{"compound": "Pb3SnHf2O9", "space_group": "P4/mmm, No. 123", "system": "pressure: 1.5 GPa", "method": "PET-MAD-S 1.6 (machine-learned potential)", "mean atomic volume [A^3/atom]": 13.8}
{"compound": "RuAg", "space_group": "Pm-3m, No. 221", "method": "r²SCAN", "mean atomic volume [A^3/atom]": 15.3}
{"compound": "Fe5Co4Mn", "space_group": "P4/mmm, No. 123", "method": "PBEsol", "mean atomic volume [A^3/atom]": 10.9}
{"compound": "C16H28N2S2Zn", "space_group": "C2, No. 5", "method": "r²SCAN+D3(BJ)", "mean atomic volume [A^3/atom]": 9.3}
{"compound": "Ag3AuSb4Te4", "space_group": "P-1", "system": "P-1 order with 33% unlike pairs", "method": "PBEsol", "mean atomic volume [A^3/atom]": 26.5}
{"compound": "β-ZrSi", "system": "uniaxial [100] strain of +2.25%", "method": "LDA", "mean atomic volume [A^3/atom]": 17.2, "experimental value": "unstrained ZrSi (Cmcm): volume 17.49 Å³/atom (diffraction)"}
{"compound": "Ta3Nb4C2N5", "space_group": "R3m", "system": "at 12 GPa", "method": "r²SCAN", "mean atomic volume [A^3/atom]": 10.5}
{"compound": "TiSi", "space_group": "P4/mmm, No. 123", "method": "rev-vdW-DF2", "mean atomic volume [A^3/atom]": 14.4}
{"compound": "Lu3BiO6", "space_group": "R-3, No. 148", "method": "SevenNet-0 (machine-learned potential)", "mean atomic volume [A^3/atom]": 14.9}
{"compound": "Al7As4Sb3", "space_group": "R3, No. 146", "system": "uniaxial [0001] strain of +0.8%", "method": "PBEsol", "mean atomic volume [A^3/atom]": 25.6}
{"compound": "Sc5P4S", "space_group": "I4/mmm", "method": "PBEsol", "mean atomic volume [A^3/atom]": 17.9}
{"compound": "Li2CdSnS4", "space_group": "I-42m", "method": "PBEsol", "mean atomic volume [A^3/atom]": 22.2, "experimental value": "Li2CdSnS4 (Pmn21): volume 22.48 Å³/atom (296 K, diffraction)"}
{"compound": "Ba2Ag3Se2Te2", "space_group": "I4/mmm, No. 139", "method": "r²SCAN", "mean atomic volume [A^3/atom]": 30.1}
{"compound": "LiAlSe2", "space_group": "I-42d, No. 122", "system": "uniaxial [100] strain of -2.4%", "method": "LDA", "mean atomic volume [A^3/atom]": 22.0}
{"compound": "Ga6P2AsSb3", "space_group": "P3m1, No. 156", "method": "LDA", "mean atomic volume [A^3/atom]": 24.1}
{"compound": "Ac2O3", "space_group": "P-3m1, No. 164", "method": "OFR2", "mean atomic volume [A^3/atom]": 17.9, "experimental value": "volume 18.16 Å³/atom (diffraction)"}
{"compound": "LaNi2Ge", "space_group": "Cmcm", "system": "+1.6% biaxial strain in the (001) plane", "method": "r²SCAN", "mean atomic volume [A^3/atom]": 18.2}
{"compound": "TiO2", "space_group": "P6_3/mmc, No. 194", "system": "pressure: 2 GPa", "method": "PBEsol", "mean atomic volume [A^3/atom]": 23.7, "experimental value": "TiO2 (P42/mnm) at ambient pressure: volume 10.41 Å³/atom (diffraction)"}
{"compound": "Sc4S3", "space_group": "Cmmm", "system": "-3% biaxial strain in the (001) plane", "method": "PET-OMat-S (machine-learned potential)", "mean atomic volume [A^3/atom]": 18.6}
{"compound": "HgZn6Se7", "space_group": "R3m, No. 160", "method": "PBEsol", "mean atomic volume [A^3/atom]": 23.2}
{"compound": "TiSn3SSe7", "space_group": "P3m1, No. 156", "method": "rVV10", "mean atomic volume [A^3/atom]": 25.6}
{"compound": "C28H22O2S4", "space_group": "P2_1/c, No. 14", "method": "rVV10", "mean atomic volume [A^3/atom]": 10.5, "experimental value": "volume 10.96 Å³/atom (173 K, diffraction)"}
{"compound": "TaCoSi", "space_group": "R-3m, No. 166", "method": "r²SCAN", "mean atomic volume [A^3/atom]": 15.1}
{"compound": "TiMoReTe6", "space_group": "P3m1, No. 156", "method": "rVV10", "mean atomic volume [A^3/atom]": 27.2}
{"compound": "Ba2LaTaO6", "space_group": "R-3, No. 148", "system": "-1% (11-20) biaxial strain", "method": "r²SCAN", "mean atomic volume [A^3/atom]": 16.0}
{"compound": "TiV3C3", "space_group": "R3m, No. 160", "system": "+1.5% (0001) biaxial strain", "method": "PBEsol", "mean atomic volume [A^3/atom]": 10.2}
{"compound": "Co5GaC2", "space_group": "Immm, No. 71", "method": "r²SCAN", "remark": "doubtful: it relaxed to a cell whose proportions differ from the given one's by over 8%", "mean atomic volume [A^3/atom]": 9.5}
{"compound": "BaBiBS4", "space_group": "C2/m", "method": "PET-OMAD-S (machine-learned potential)", "mean atomic volume [A^3/atom]": 23.7, "experimental value": "volume 24.76 Å³/atom (293 K, diffraction)"}
{"compound": "CoNi7", "space_group": "Fm-3m", "method": "PBEsol", "mean atomic volume [A^3/atom]": 10.4}
{"compound": "NaInTe", "space_group": "Cmcm, No. 63", "method": "r²SCAN", "mean atomic volume [A^3/atom]": 32.0}
{"compound": "Cu2AuAl", "space_group": "P4/mmm, No. 123", "method": "r²SCAN", "mean atomic volume [A^3/atom]": 13.7}
{"compound": "B1 SrO", "system": "+2% (110) biaxial strain", "method": "HSE06", "mean atomic volume [A^3/atom]": 17.7, "experimental value": "unstrained SrO (Fm-3m): volume 17.18 Å³/atom (diffraction)"}